Calculated properties

With RPBE, we obtain for Mg3Al2Si3O12 in Ia-3d (remark: without LO-TO splitting) a highest zone-center phonon frequency of 1001 cm⁻¹.
Calculations on ZnCo2O4 in Fd-3m with revPBE (remark: the highest polar mode's) yield a TO phonon at Γ of 596 cm⁻¹.
Calculations on α-iron(III) oxide with HSE06+D3 yield an elastic constant C33 of 334 GPa, an elastic constant C44 of 92.7 GPa and an elastic constant C66 of 99.0 GPa. Measurements on Fe2O3 (R-3c) find a C33 of 299.2 GPa (single crystal, 298 K, ultrasonic), a C44 of 85 GPa (α, 300 K) and a C66 of 93.5 GPa (hematite, single crystal).
With B3LYP, we obtain for monoclinic molybdenum dioxide in P2_1/c, no. 14 a calculated least direct gap of 0.78 eV.
Calculations on Os in P63/mmc with OFR2 yield a longitudinal speed of sound of 5.94 km/s, a transverse speed of sound of 3.48 km/s and a Debye temperature of 478 K. Experimentally, it has a longitudinal speed of sound of 5750 m/s (polycrystal, 293 K), a transverse speed of sound of 3340 m/s, or 3.34 km/s (hcp) and a Debye temperature of 500 K (hexagonal).
With rev-vdW-DF2, we obtain for BiBa6B3S12 in P2_1/c, no. 14 a lattice constant a of 12.871 Å, a lattice constant b of 21.080 Å, a lattice constant c of 8.336 Å and a cell angle β of 101.48 degrees.
Calculations on spinel CuRh2S4 in Fd-3m with SCAN yield a lattice constant a of 9.787 Å. When it is measured, a = 9.79 Å (cubic spinel, ceramic, X-ray diffraction).
With r²SCANh, we obtain for Pb2Nb2O15Se4 in C2/c, no. 15 (on the r2SCAN structure) a calculated band gap of 3.8 eV. In the lab, Pb2Nb2O15Se4 (monoclinic) shows a band gap of 3.15 eV.
Calculations on tetragonal spinel LiZnNbO4 in P4322 with B3LYP yield an electronic permittivity of 3.93.
Calculations on Na3Li(SO4)2·6H2O in R3c with rev-vdW-DF2 yield an isotropic shear modulus of 16.2 GPa, an isotropic Young's modulus of 41.8 GPa, an isotropic Poisson's ratio of 0.289, an elastic constant C11 of 57.1 GPa, an elastic constant C12 of 22.9 GPa and an elastic constant C13 of 20.1 GPa.
With rev-vdW-DF2, we obtain for YAB (YAB) in R32, no. 155 an elastic constant C33 of 258 GPa, an elastic constant C44 of 68.6 GPa and an elastic constant C66 of 92.0 GPa. In the lab, it shows a C33 of 270.9 GPa (295 K, ultrasonic pulse-echo) and a C44 of 74.9 GPa (295 K, ultrasonic pulse-echo).
Calculations on In2Eu3P4 in Pnnm, no. 58 with BLYP yield a formation energy of -0.9 eV per atom.
Calculations on strontium thiogallate in Fddd, no. 70 (on the r2SCAN structure) with G0W0 and the Bethe-Salpeter equation, for the lowest exciton, which may be dark or indirect yield a calculated optical gap of 4.31 eV. Measurements on it find a band gap of 4.4 eV (orthorhombic).
Calculations on InYBa2Te5 in Cmc2_1, no. 36 with optB86b-vdW yield a volume of 36 Å³ per atom. Experimentally, InYBa2Te5 (Cmc21) has a volume of 35.49 Å³/atom (153 K, diffraction).
Calculations on perovskite samarium scandate with DFT-HSE06 (remark: of the electrons alone, at long wavelengths) yield a refractive index of 2.05 and a birefringence of 0.0511. In the lab, SmScO3 (Pnma) shows a refractive index of 2.07 (film, ellipsometry at 400 nm).
With PBE+D3, we obtain for barium pentatitanate in P2_1/c, no. 14 a lattice constant a of 7.551 Å, a lattice constant b of 14.088 Å, a lattice constant c of 9.937 Å and a cell angle β of 130.28 degrees.
With DFT-r2SCAN, we obtain for rock-salt potassium iodide a lattice constant a of 7.093 Å. Experimentally, it has a = 7.066 Å (fcc, 298 K).
Calculations on PdPb2 in I4/mcm with optB88-vdW yield a lattice constant a of 7.006 Å and a lattice constant c of 5.938 Å. Experimentally, PdPb2 (I4/mcm) has a = 6.849, c = 5.833 Å (CuAl2 type, X-ray diffraction).
With revPBE+D3, we obtain for TlAsSe2 in P2_1/c, no. 14 a formation energy of -0.2 eV per atom.
Calculations on Re2C in P6_3/mmc, no. 194 with HSE06, corrected for spin-orbit coupling yield a formation energy of -0.1 eV per atom.
Calculations on silver pyrovanadate in Pbca, no. 61 with RPBE (remark: it relaxed far from the starting structure) yield a volume of 20 Å³ per atom.
With vdW-DF3-opt2, we obtain for Ca4LaO(BO3)3 in Cm a formation energy of -3.2 eV per atom.
With optB88-vdW, we obtain for K2Au2SnS4 in P-1 a volume of 27 Å³ per atom. Measurements on it find a volume of 26.85 Å³/atom (diffraction).
Calculations on scheelite hafnium germanate with r²SCAN0 yield a lattice constant a of 4.829 Å and a lattice constant c of 10.451 Å. When it is measured, a = 4.849 Å (scheelite, X-ray diffraction).